Computed values

Within r2SCAN+U, tetragonal CaCo4O5 in I-4 is found to have a V/N of 12.8 Å³ per atom.
tetragonal ZnTiN2 (zinc titanium nitride) in I-42d was studied in r2SCAN, where its V/N equals 11.9 Å³ per atom.
orthorhombic PdGeS in Pca21 was studied in r2SCAN+rVV10, where its V/N equals 17.1 Å³ per atom.
tetragonal Li2ICl in P-4m2 was studied in r2SCAN+rVV10, where its V/N equals 25.5 Å³ per atom.
cubic FeOsSi2 in Fm-3m was studied in r2SCAN, where its V/N equals 11.6 Å³ per atom.
hexagonal Co3Be2B4 in P6/mmm was studied in r2SCAN, where its V/N equals 7.5 Å³ per atom.
monoclinic BaCuCoO3 in C2/c was studied in r2SCAN, where its V/N equals 14.8 Å³ per atom.
orthorhombic BaFe2OSe2 in Pmmn was studied in r2SCAN, where its V/N equals 22.7 Å³ per atom.
TiFeAs in P-62m was studied in r2SCAN+rVV10, where its V/N equals 13.8 Å³ per atom.
Within r2SCAN, PdThS2 in Pnma is found to have a V/N of 21.3 Å³ per atom.
Within PBE, monoclinic CuB6S3 in C2/m is found to have a V/N of 11.6 Å³ per atom.
Within r2SCAN, monoclinic LiNiPd2 in P2/m is found to have a V/N of 13.3 Å³ per atom.
orthorhombic WOBr2 in Immm was studied in r2SCAN+U+rVV10, where its V/N equals 22.7 Å³ per atom.
Within r2SCAN+U, triclinic CaDyV2O6 in P1 is found to have a V/N of 11.0 Å³ per atom.
Within PBE+U, monoclinic Ra3Fe4CrO12 in C2 is found to have a V/N of 17.6 Å³ per atom.
orthorhombic PbGeS3 in Cmce was studied in r2SCAN, where its V/N equals 27.3 Å³ per atom.
orthorhombic Ba2YGaO5 in Imma was studied in r2SCAN, where its V/N equals 16.6 Å³ per atom.
MnP-type iron(II) sulfide was studied in r2SCAN, where its V/N equals 14.7 Å³ per atom. Experimentally, FeS (P-62c) has a volume of 15.10 Å³/atom (diffraction).
IBrCl2 in P-1 was studied in rev-vdW-DF2, where its V/N equals 31.7 Å³ per atom.
Within PBE, tetragonal La2YAuO4 in P4/mmm is found to have a V/N of 19.2 Å³ per atom.
Within r2SCAN, tetragonal Mn2RhGe in P4/mmm is found to have a V/N of 14.1 Å³ per atom.
tetragonal Ta5SnSi2 in I4/mcm was studied in r2SCAN, where its V/N equals 16.9 Å³ per atom.
trigonal Zr3Nb2GaAl3 in P-3m1 was studied in r2SCAN, where its V/N equals 18.5 Å³ per atom.
Laves phase Ti2Ni3Si was studied in r2SCAN, where its V/N equals 12.4 Å³ per atom.
Within r2SCAN+rVV10, monoclinic K3AuHg2Pb2 in C2/m is found to have a V/N of 32.5 Å³ per atom.
Within r2SCAN, monoclinic Li2Eu2BiSb in P21/m is found to have a V/N of 26.9 Å³ per atom.
LiBeH3 in P-1 was studied in r2SCAN, where its V/N equals 8.1 Å³ per atom. Measurements on LiBeH3 (Pnma) find a volume of 6.30 Å³/atom (diffraction).
Within r2SCAN, rhombohedral K6Cu6AlF21 in R-3 is found to have a V/N of 13.1 Å³ per atom.
Within PBE, Nb2VGa in P42/mmc is found to have a V/N of 16.3 Å³ per atom.
Within PBE, orthorhombic K2MnO2 in Ibam is found to have a V/N of 17.5 Å³ per atom.
Within r2SCAN, cubic Ba2RhNbO6 in Fm-3m is found to have a V/N of 13.3 Å³ per atom.
Within r2SCAN+rVV10, calcite-type vanadium borate is found to have a V/N of 8.9 Å³ per atom. Experimentally, VBO3 (R-3c) has a volume of 8.64 Å³/atom (diffraction).